First-principles data

Q: What does HSE06+D3 give for ZnInAsTe (R3m)?
A: The volume is 27.5 Å³ per atom.

Task: estimate the r²SCAN+D4 result for γ-GaSe.
Answer: volume 24.6 Å³ per atom
In experiments on GaSe (P63/mmc), the volume is 24.13 Å³/atom (diffraction).

Q: What does r2SCAN meta-GGA give for Al3Fe3Tc2 (Immm)?
A: The volume is 13.2 Å³ per atom.

Task: estimate the r²SCAN+rVV10 result for Cd3Te2Se (Cc).
Answer: volume 32.4 Å³ per atom

Task: estimate the r2SCAN meta-GGA result for La2Au (Pnma).
Answer: volume 30.6 Å³ per atom

Q: What does r2SCAN meta-GGA give for Mg3Se2S (P-3m1)?
A: The volume is 19.5 Å³ per atom.

Q: What does r²SCAN+rVV10 give for SnIn4Li4 (I4/mmm)?
A: The volume is 20.9 Å³ per atom.

Q: What does optB86b-vdW give for TaLi2N2F (Pmmn)?
A: The volume is 9.8 Å³ per atom.

Q: What does r2SCAN meta-GGA give for CaYO4B (Pnma)?
A: The volume is 12.8 Å³ per atom.

Task: estimate the r2SCAN meta-GGA result for Zr2SnSi3 (Pmmn).
Answer: volume 18.6 Å³ per atom

Q: What does r2SCAN meta-GGA give for Sn4NiLu (Cmmm)?
A: The volume is 22.6 Å³ per atom.

Q: What does r2SCAN meta-GGA give for Ga2Mn6C (P4/mmm)?
A: The volume is 13.3 Å³ per atom.